Computed values

Formula	Space group	System	Theory	Remark	Result	expt.
Ca₄SeTe₃	Cmmm	-	PET-MAD-S 1.6 (machine-learned potential)	-	cell volume per atom 30.9 Å3/atom	-
rorisite (CaFCl)	-	+2.4% (001) biaxial strain, out-of-plane dimension fixed	PET-OMAD-S (machine-learned potential)	-	softest optical mode frequency at q = 0 (negative if unstable) 113.3 cm-1	-
C₆H₄BCl₃N₂Se	C2/m	at 6 gigapascals	rVV10	-	average electron effective mass 2.27 m₀	-
Rb₂InBiCl₆	R3	-	r²SCAN	-	reciprocal of the direction-averaged inverse hole effective mass 0.349 m₀	-
In₂AlAs₃	I4/mmm	-	HSE	-	cell volume per atom 21.3 Å3/atom	-
CO₂	Pnma	-	DFT-LDA	-	theoretical band-gap energy 6.39 eV	-
HfNi₂As₂	I4/mmm	-	GGA-PBEsol	-	density of states within about 0.2 eV of the Fermi energy 0.539 states/eV per atom	-
β-TaNO	P21/c	at 10 GPa	HSE	-	average electron effective mass 0.78 m₀	-
Ba₂Sr₄N₃H₃	C2/m	+1.5% (010) biaxial strain, out-of-plane dimension fixed	r²SCAN	-	E_strain 2.481 meV/atom; half-trace of the in-plane stress tensor (compression negative) 1.243 GPa	-
Ta₄TiNbFe₂	P4/mmm	-	GGA-PBEsol	-	unit-cell parameter a 3.103 Å; unit-cell edge length c 12.87 Å; density ρ 13.08 g cm⁻³; average nearest-neighbor distance ⟨d_NN⟩ 2.688 Å	-
NbCr₂InB₄	Pmmm	-	PET-OMat-S (machine-learned potential)	without LO-TO splitting	highest optical phonon frequency at Γ 822 cm-1	-
Ta₂WSi₃C₆	P3m1	-	optB86b-vdW	-	density of states within about 0.4 eV of the Fermi energy 0.269 states/eV per atom	-
C₄Cl₆Ge₂O₄Ru	P2₁/c	at 1 gigapascals	rVV10	-	cell volume per atom 20.1 Å3/atom	C4Cl6Ge2O4Ru (P21/c) at ambient pressure: volume = 22.58 Å³/atom (diffraction)
MgCdC2O6	R-3	on the lattice of MgFeC2O6	GGA-PBEsol	-	elastic constant C33 168.2 GPa; elastic constant C44 58.98 GPa; Poisson's ratio (Hill) 0.343; longitudinal wave speed c_L in a polycrystal 7.386 km s⁻¹; polycrystalline transverse sound velocity 3.612 km s⁻¹; θ_D from elastic constants 573.2 K	-
V₃ZnN₂	P6₃/mmc	-	GGA-PBEsol	-	cell volume per atom 10.3 Å3/atom	-
RuIn₂	I4/mcm	in the RuSn₂ lattice	GGA-PBEsol	-	elastic constant C33 78.27 GPa; elastic constant C44 64.17 GPa; Poisson's ratio (Hill) 0.149; longitudinal wave speed c_L in a polycrystal 3.616 km s⁻¹; polycrystalline transverse sound velocity 2.322 km s⁻¹; θ_D from elastic constants 283.4 K	-
MnPd₅Bi	P4/mmm	↑↑↓	r²SCAN	doubtful	energy difference ΔE with respect to the FM-initialised solution 32.09 meV per Mn atom	-
Ti7CoCu8	Pmm2	-	r²SCAN	-	cell volume per atom 13.7 Å3/atom	-
Mo₅Ru₃Ni₂	Cm	at 7.5 gigapascals	r²SCAN	-	longest Ni–neighbour distance in the first coordination sphere 2.917 Å; volume change -2.577 %	-
BaAuZn2Pb	I4mm	-	r²SCAN	-	density of states within about 0.2 eV of the Fermi energy 0.382 states/eV per atom; polycrystalline shear modulus in the Voigt-Reuss-Hill approximation 22.05 GPa; Young's modulus E in the Hill approximation 58.20 GPa; elastic constant C11 103.0 GPa; elastic constant C12 14.98 GPa; elastic constant C13 43.42 GPa	-
HfZr₂Hg₃	I4/mmm	-	GGA-PBEsol	-	cell volume per atom 20.7 Å3/atom	-
AgScInAl	Pmmm	-	SCAN+rVV10	-	cell volume per atom 18.9 Å3/atom	-
YZn₂Al	P6₃/mmc	-	r²SCAN	-	cell volume per atom 18.8 Å3/atom	-
La2SiO5	C2/c	-3% biaxial strain in the (001) plane	r²SCAN	doubtful	reciprocal of the direction-averaged inverse hole effective mass 2.886 m₀	-
Pd₆Cd	R3̄	in the Pd₆In lattice	r²SCAN	-	density of states within about 0.2 eV of the Fermi energy 1.006 states/eV per atom	-
Pt5Cu	Cmmm	-	HSE	-	theoretical band-gap energy 0.00 eV	-
Sn2TeSe6	P-31m	on the lattice of Sn2TeS6	rev-vdW-DF2	-	bulk elastic modulus 57 GPa	-
KBaP	F4̄3m	(110) in-plane biaxial strain of +2.4%	AK13	-	average electron effective mass 1.41 m₀	-
TeSe₃O	P1	-	TASK	-	theoretical smallest direct gap 1.806 eV	-
CeMgPO	R3̄m	-	MACE-MPA-0 (machine-learned potential)	-	bulk elastic modulus 80 GPa	-
Lu₂S₂Te	Immm	-	GGA-PBEsol	doubtful	average electron effective mass 0.55 m₀	-
wolframite-type MnMoO₄	-	(001) in-plane biaxial strain of -1.5%	MS-PBEl	-	largest on-site spin moment 4.377 μB; E_strain 2.605 meV/atom; half-trace of the in-plane stress tensor (compression negative) -2.245 GPa	-